DFT results

Within DFT-PBE, TlNi2Sb (Cmc21, no. 36) is found to have a maximum atom-resolved spin moment of 0.000 μB.

SnSi2Ge3 (Imm2) was studied in SevenNet-0 (machine-learned potential), where its mean atomic volume equals 24.1 Å3/atom.

Ga2Ni9Nb (P4/mmm, no. 123) (ε_biax = -2% in the (001) plane) was studied in DFT-PBEsol, where its lattice parameter along the a axis equals 3.505 Å, its length of lattice vector c equals 10.83 Å, its density ρ equals 9.496 g/cm3, its average nearest-neighbour interatomic distance equals 2.477 Å, its shortest Nb–neighbor distance in the first coordination shell equals 2.478 Å and its longest center-to-vertex distance in the Nb coordination polyhedron equals 2.540 Å.

Within MACE-MPA-0 (machine-learned potential), Pb4SOSeTe (Pm, no. 6) (remark: doubtful: it includes the strain energy of another functional's geometry) is found to have a heat of formation of -0.59 eV per atom.

Within GFN1-xTB (tight binding), SnSi4C5 (R3m, no. 160) (+0.8% [0001] uniaxial strain) is found to have a calculated band gap of 1.78 eV.

Within DFT-PBE, InAlO3 (R3c) (-1% biaxial strain in the (0001) plane) is found to have a calculated band gap of 2.37 eV.

Within optB88-vdW, B2 AlIr (Pm-3m, no. 221) (under 2 GPa pressure) is found to have a Fermi-surface average of v_F of 3.781 10⁵ m/s.

NiCo7Fe8 (P4/mmm, no. 123) was studied in r2SCAN+rVV10, where its DOS near E_F (about ±0.4 eV) equals 0.490 states/eV per atom, its spin polarization near the Fermi level equals -52.31 % and its maximum atom-resolved spin moment equals 3.057 μB.

β-GaSe (P63/mmc) (started as P63/mmc) was studied in PBE+D3(BJ), where its mean atomic volume equals 24.5 Å3/atom. Experiment gives GaSe (P63/mmc) a volume of 24.24 Å³/atom (diffraction).

Within revTPSS, cubic double perovskite ReCrSr2O6 (remark: doubtful) is found to have a total magnetic moment per atom of 0.10 Bohr magnetons per atom. Measurements on ReCrSr2O6 (Fm-3m) find a saturation moment per atom of 0.129 μB (film, magnetometry).

Within MACE-MPA-0 (machine-learned potential), Zr3HfS8 (P-4m2, no. 115) is found to have a lowest ω_opt(Γ) (< 0 if imaginary) of -36.01 cm^-1.

Within DFT (r2SCAN), HfTa2NbO8 (Imm2) (+1.6% biaxial strain in the (100) plane, other dimensions held) is found to have a calculated band gap of 0.00 eV.

Within DFT-PBEsol, orthorhombic PtSi (Pnma) is found to have a DOS near E_F (about ±0.2 eV) of 0.235 states/eV per atom.

PbTiCSn (P3m1, no. 156) was studied in rev-vdW-DF2, where its DOS near E_F (about ±0.4 eV) equals 0.510 states/eV per atom.

Cs2PbSnI6 (P4/m) was studied in SevenNet-l3i5 (machine-learned potential), where its heat of formation equals -1.11 eV per atom.

Within MEAM (force field), Mg2Li (P63/mmc, no. 194) (-2% [0001] uniaxial strain) is found to have a mean atomic volume of 21.4 Å3/atom.

Within LDA (VWN), TaReS4 (P-6m2) is found to have a calculated band gap of 0.00 eV.

A sheet of InS (+0.5% biaxial strain in its plane) was studied in PW91, where its hole eff. mass (directional harmonic avg.) equals 0.565 mₑ, its strain energy equals 0.305 meV atom⁻¹ and its average in-plane stress σ_2D (+ tensile, − compressive) equals 0.170 N/m.

Within GFN1-xTB (tight binding), MoWSe4 (P-3m1, no. 164) (under 6 GPa pressure) is found to have a mean atomic volume of 17.7 Å3/atom.

ZrO2 (P42/nmc) (+3% shear strain between [001] and [100]) was studied in rigid-ion Morse (force field) (remark: doubtful: this method may have relaxed the cell to another structure than the given one; without LO-TO splitting), where its ω_max(Γ) equals 914 cm^-1. Experiment gives unstrained ZrO2 (tetragonal, P42/nmc) a highest zone-centre phonon of 648 cm⁻¹ (powder, Raman spectroscopy).

Within rVV10, W4SeTe7 (P3m1) is found to have a lowest ω_opt(Γ) (< 0 if imaginary) of 14.11 cm^-1.

Within DFT (r2SCAN), Ti2SrPbO6 (I-42m, no. 121) (remark: doubtful) is found to have an electron band mass of 0.67 mₑ.

Al3ScN4 (Pm-3m, no. 221) (+2% [110] uniaxial strain) was studied in DFT-PBE, where its mean atomic volume equals 9.5 Å3/atom.

Within PET-OMAD-S (machine-learned potential), Sn3Si3C4Ge2 (Cm) is found to have a heat of formation of 0.43 eV per atom.

Within BLYP, NiPd5Ge3 (Amm2, no. 38) (remark: doubtful: it includes the strain energy of another functional's geometry) is found to have a heat of formation of -0.30 eV per atom.

Co3Ru (P-6m2, no. 187) was studied in DFT-PBEsol, where its total magnetic moment per atom equals 0.00 Bohr magnetons per atom.

Within hybrid DFT (HSE06), AlInN2 (P3m1, no. 156) (+3% [0001] uniaxial strain) is found to have a calculated band gap of 1.47 eV. Experiment gives Al0.5In0.5N (alloy, wurtzite, P63mc) an optical gap of 2.56 eV (film, sputtered on sapphire, degenerate n-type 10^20-10^21 cm-3, Burstein-Moss shifted).

Within DFT-PBE, FeMnSi (P63/mmc, no. 194) (at the lattice parameters of MnFeGe) is found to have a total magnetic moment per atom of 0.90 Bohr magnetons per atom.

Within DFT-PBEsol, Ga2MgGeN4 (I-4, no. 82) is found to have a modulus of rigidity (Hill average) of 93.69 GPa, a Young's modulus E in the Hill approximation of 238.2 GPa, an elastic constant C11 of 241.5 GPa, an elastic constant C12 of 139.3 GPa and an elastic constant C13 of 137.2 GPa.

TiSn2S3Se3 (P3m1, no. 156) was studied in MACE-MPA-0+D3(BJ) (machine-learned potential), where its bulk modulus B equals 33 GPa.

Within PBE+U, VCr3Tl2O8 (R-3m, no. 166) is found to have a lattice parameter along the a axis of 6.341 Å and a length of lattice vector c of 15.68 Å.

GaB3N3P (Cm, no. 8) was studied in PBE+D3(BJ) (remark: doubtful), where its hole eff. mass (directional harmonic avg.) equals 0.727 mₑ.